compound	space group	functional	remark	result	expt.
CuHgO6Se2	P21/c	HSE06+D3	-	lattice constant a 7.534 angstrom; lattice parameter b 10.302 angstrom; lattice constant c 7.408 angstrom; crystallographic angle β 94.95 degrees	-
KDP-type ADA	-	r2SCAN+rVV10	-	formation energy -0.96 eV atom⁻¹	formation enthalpy = -1052 kJ/mol (298 K)
chalcopyrite zinc tin diphosphide	-	revPBE+D3	-	lattice constant a 5.598 angstrom; lattice constant c 11.234 angstrom	a = 5.65, c = 11.3 Å (chalcopyrite, 298 K)
dirubidium carbonate (Rb2CO3)	P21/c	MS2	-	calculated minimum direct energy gap 3.81 eV	-
CoSnTi	F-43m	vdW-DF-cx	-	lattice constant a 5.880 angstrom	a = 6.009 Å (diffraction)
perovskite potassium trifluoronickelate	Pm-3m	BEEF-vdW	-	spin magnetic moment μS on the nickel atom 1.60 Bohr magnetons	ordered moment = 2.2 μB (cubic, for Ni, 4.2 K)
C14 Fe2Ta	-	optB86b-vdW	-	magnetic moment 0.15 μ_B/atom	-
orthorhombic perovskite sodium trifluoromanganate	-	revPBE	-	bulk modulus 52 GPa	-
rutile manganese difluoride	-	LAK	-	formation energy -3.12 eV atom⁻¹	formation enthalpy = -190 kcal/mol (298 K)
B15Na	Imma	revTPSS	-	formation energy -0.05 eV atom⁻¹	-
La10OSe14	I41/acd	r2SCAN0	-	calculated minimum direct energy gap 3.26 eV	-
Co4Nb2O9	P-3c1	revPBE+D3	D3 may have made this false	volume per atom 10.8 Å³ per atom	volume = 10.96 Å³/atom (diffraction)
Cs2HgSn3S8	P212121	r2SCANh	-	volume per atom 32.1 Å³ per atom	volume = 30.25 Å³/atom (293 K, diffraction)
B2 AlIr	-	DFT (r2SCAN)	-	volume per atom 13.4 Å³ per atom	-
barium ferrite (BaFe12O19)	P63/mmc	hybrid DFT (HSE06)	-	volume per atom 10.9 Å³ per atom	volume = 10.55 Å³/atom (diffraction)
C15 TaV2	Fd-3m	rVV10	-	formation energy -0.11 eV atom⁻¹	-
bismuth tetrathiophosphate (BiPS4)	Ibca	DFT (LDA)	-	volume per atom 22.3 Å³ per atom	volume = 24.13 Å³/atom (diffraction)
beta-sulfate of potash	-	PBE+D3	without LO-TO splitting	highest Γ-point phonon frequency 1124 cm^-1	highest zone-centre phonon = 1146 cm⁻¹ (powder, Raman)
Co2O5Sr2	Ima2	r2SCAN+D3	-	formation energy -2.14 eV atom⁻¹	-
Au2Zr	I4/mmm	PBE0	in its own antiferromagnetic order	magnetic moment 0.00 μ_B/atom	-
L12 Pt3Y	-	HSE06, corrected for spin-orbit coupling	-	formation energy -1.06 eV atom⁻¹	formation enthalpy = -347.6 kJ/mol, or -0.9007 eV/atom (direct synthesis calorimetry)
Co2GeMn	Fm-3m	revPBE	-	volume per atom 12.0 Å³ per atom	-
iron(II) pyroborate (Fe2B2O5)	P-1	DFT (PBE)	-	lattice constant a 3.142 angstrom; lattice parameter b 6.536 angstrom; lattice constant c 8.945 angstrom; lattice angle α 103.09 degrees; crystallographic angle β 88.60 degrees; angle between the a and b axes 94.14 degrees	a = 3.231, b = 6.157, c = 9.355 Å (single crystal, single-crystal diffraction, on the paper's own axes)
trirutile cobalt(II) antimonate	-	r2SCAN, corrected for spin-orbit coupling	-	formation energy -1.51 eV atom⁻¹	-
Ta3N5	Cmcm	BEEF-vdW	-	volume per atom 13.0 Å³ per atom	volume = 12.82 Å³/atom (diffraction)
LaNi	Cmcm	revTPSS	-	volume per atom 22.0 Å³ per atom	-
CdCuO6Se2	P21/c	DFT (PBEsol)	in its own antiferromagnetic order	magnetic moment 0.00 μ_B/atom	-
Eu2Ge2OS6Zn	P-421m	PBE+D3	-	volume per atom 22.0 Å³ per atom	-
A15 Cr3Ir	-	revPBE	-	lattice constant a 4.701 angstrom	a = 4.681 Å (298 K, powder X-ray diffractometry)
HoIr2	Fd-3m	hybrid DFT (HSE06)	-	formation energy -0.89 eV atom⁻¹	-
copper(I) hydride (CuH)	P63mc	BLYP	-	isotropic shear modulus 29.4 GPa; aggregate Young's modulus 79.5 GPa; Poisson's ratio of a randomly oriented polycrystal 0.354; elastic constant C11 130 GPa; elastic constant C12 71.4 GPa; elastic constant C13 71.2 GPa	-
Rh2SnV	I4/mmm	SCAN	-	lattice constant a 4.087 angstrom; lattice constant c 7.199 angstrom	a = 4.062, c = 7.291 Å (tetragonally distorted Heusler)